{"formula": "fcc Li", "xc": "DFT-PBE", "atomic volume [A^3/atom]": 20.3, "measured": "volume = 21.35 Å³/atom (diffraction)"}
{"formula": "tetragonal Ag3PS4", "sg": "No. 121", "xc": "DFT-PBE", "atomic volume [A^3/atom]": 22.2, "measured": "Ag3PS4 (Pmn21): volume = 21.32 Å³/atom (diffraction)"}
{"formula": "hexagonal NaRb5Se3", "sg": "No. 189", "xc": "DFT-PBE", "atomic volume [A^3/atom]": 42.7}
{"formula": "wurtzite ZnTe", "xc": "DFT-PBEsol", "atomic volume [A^3/atom]": 27.9, "measured": "volume = 27.59 Å³/atom (diffraction)"}